DFT results

crystal  symmetry  case  theory  remark  result  experiment
Cu$_{2}$MgSiSe$_{3}$S  No. 31  -  r2SCAN+rVV10  -  volume 20.8 Å³/atom  -
Bi14Mo5O36  C2  interstitial Ga  the study of a defect (r2SCAN, against HSE06's band edges, with one trapped carrier's self-interaction removed)  -  energy of formation of the defect with the Fermi energy at the gap centre, in the growth limit that favours it 0.96 eV; interstitial E$_{f}$ at E$_{F}$ = E$_{g}$/2 (elemental chemical potential) -1.03 eV  -
Li2ZrN2  P-3m1  -  r²SCAN  -  magnetization M 0.00 μB per atom  -
B1 MgSe  -  neutral Mg monovacancy, magnesium chemical potential at its upper limit  r²SCAN  -  formation energy 4.87 eV  -
MgTi$_{2}$O$_{2}$(PO$_{4}$)$_{2}$  No. 14  -  HSE  -  calculated electronic band gap 5.17 eV  band gap 3.37 eV (powder, diffuse reflectance)
BiV3O9  C2221  gap: HSE06  the Bethe-Salpeter equation (on r2SCAN's bands, from HSE06's gap)  -  first bright exciton energy (based on the HSE06 gap) 3.12 eV  -
Ti3Os2  P4/mmm  -  r²SCAN  -  G 114 GPa; modulus of elasticity in tension 289 GPa  -
silver tin selenide (Ag$_{3}$Sn$_{4}$Se$_{8}$)  No. 12  (010) surface plane  r²SCAN  -  specific surface energy 0.29 J m⁻²  -
Sr5Tl3  I4/mcm  -  r²SCAN  -  bulk modulus B$_{0}$ 23 GPa  -
manganese scandium oxide (MnSc$_{2}$O$_{4}$)  No. 227  -  HSE  -  calculated smallest direct band-gap energy E$_{g}$,dir 4.48 eV; volumetric mass density 4.03 g cm⁻³; decomposition energy ΔE$_{d}$ (compound minus competing phases) 1 meV per atom  -
NdZnSbO  P4/nmm  -  r²SCAN  4f levels left out  calculated electronic band gap 0.46 eV  -
Nd$_{3}$Si$_{6}$N$_{11}$  No. 100  -  r²SCAN  -  G 108 GPa; modulus of elasticity in tension 265 GPa  -
Nb$_{14}$Al$_{28}$C$_{35}$N  No. 146  spin-restricted  r²SCAN  -  ΔE$_{f}$ -0.32 eV atom⁻¹  -
thallium calcium hafnium fluoride (TlCaHfF$_{7}$)  No. 63  -  r²SCAN  -  volumetric mass density 5.69 g cm⁻³; decomposition energy ΔE$_{d}$ (compound minus competing phases) -2 meV per atom; cohesion energy 5.41 eV atom⁻¹  -
Sc$_{5}$Se$_{5}$S$_{2}$  No. 12  -  r²SCAN  -  ΔE$_{f}$ -1.97 eV atom⁻¹  -
barium thulium selenide (BaTm$_{2}$Se$_{4}$)  No. 62  -  r²SCAN  -  volume 28.2 Å³/atom  volume 27.75 Å³/atom (110 K, diffraction)